DFT results

When GeBr4 (C2/c) (at 8 GPa) is calculated with HSE06+D3, the volume per atom is 25 Å^3/atom. When GeBr4 (P21/c) at ambient pressure is measured, the volume is 34.68 Å³/atom (93 K, diffraction).